Calculated properties

At the r2SCAN+SOC level, Mg4Zn4S7Se (P3m1) shows an average volume per atom of 21.5 A^3/atom.
According to vdW-DF3-opt2, tin(II) oxide (SnO) (P2$_{1}$3, No. 198) has an average volume per atom of 18.3 A^3/atom. In experiments on SnO (P4/nmm), the volume is 17.48 Å³/atom (diffraction).
At the HSE06 level, Na$_{4}$RaP$_{2}$ (R-3m, No. 166) (-3% uniaxial strain along [1-100]) shows an average volume per atom of 25.8 A^3/atom.
At the r2SCAN level, Cd$_{2}$Hg$_{2}$Se$_{3}$Te (Pm, No. 6) shows an average volume per atom of 30.7 A^3/atom.
According to HSE06+D3(BJ), Hf$_{2}$TiSe$_{3}$Te$_{3}$ (P3m1, No. 156) (at 0.5 GPa) has an average volume per atom of 24.5 A^3/atom.
At the BEEF-vdW level, LaRhSi (P4/nmm, No. 129) shows an average volume per atom of 21.3 A^3/atom.
At the r2SCAN+D3(BJ)-ATM level, Cu$_{2}$InAlSe$_{2}$S$_{2}$ (P1, No. 1) shows an average volume per atom of 21.1 A^3/atom.
At the r2SCAN level, MnFeCo$_{6}$B$_{4}$ (Amm2, No. 38) shows an average volume per atom of 8.8 A^3/atom.
According to r2SCAN+SOC, PdPtAuCu$_{2}$ (Cm, No. 8) (at 10 GPa) has an average volume per atom of 13.5 A^3/atom.
According to r2SCAN, CoCuAl$_{2}$ (Fm-3m, No. 225) has an average volume per atom of 12.1 A^3/atom.
At the HSE06 level, CoNiW$_{2}$Sb$_{4}$ (P-3m1, No. 164) shows an average volume per atom of 18.1 A^3/atom.
According to PBEsol, Ga$_{2}$C (P6$_{3}$/mmc, No. 194) has an average volume per atom of 13.6 A^3/atom.
According to PET-OMAD-S (machine-learned potential), Cu$_{3}$Al$_{2}$ (I4/mmm, No. 139) has an average volume per atom of 12.5 A^3/atom.
According to PET-OMat-S (machine-learned potential), Pt$_{2}$NiCuAl$_{2}$ (R3m, No. 160) has an average volume per atom of 16.5 A^3/atom.
At the HSE06 level, cubic Laves phase TaCr$_{2}$ shows an average volume per atom of 13.5 A^3/atom. In experiments on TaCr2 (P63/mmc), the volume is 14.11 Å³/atom (diffraction).
At the HISS+SOC level, MgIr$_{2}$Sn$_{2}$ (P-3m1, No. 164) (-1.5% biaxial strain in the (11-20) plane) shows an average volume per atom of 18.1 A^3/atom.
At the r2SCAN-L level, D022 VNi3 (I4/mmm) shows an average volume per atom of 11.0 A^3/atom. When VNi3 (I4/mmm) is measured, the volume is 11.31 Å³/atom (diffraction).
According to SCAN, Cs$_{2}$NaTaSe$_{4}$ (I-42m, No. 121) has an average volume per atom of 35.1 A^3/atom.
At the OFR2 level, Hf$_{2}$Ti$_{3}$N$_{4}$ (P-3m1, No. 164) shows an average volume per atom of 11.3 A^3/atom.
At the HSEsol level, Zr$_{2}$TiN (P6$_{3}$/mmc, No. 194) shows an average volume per atom of 16.3 A^3/atom.
At the r2SCAN+SOC level, VTi$_{3}$C$_{4}$ (I4/mmm, No. 139) shows an average volume per atom of 9.8 A^3/atom.
At the OFR2 level, Au$_{2}$ZrP$_{2}$ (P-3m1, No. 164) shows an average volume per atom of 18.1 A^3/atom.
At the MS1 level, zinc-blende beryllium telluride shows an average volume per atom of 22.5 A^3/atom.
According to r2SCAN, Hf$_{2}$ZrN (Cmmm, No. 65) has an average volume per atom of 17.6 A^3/atom.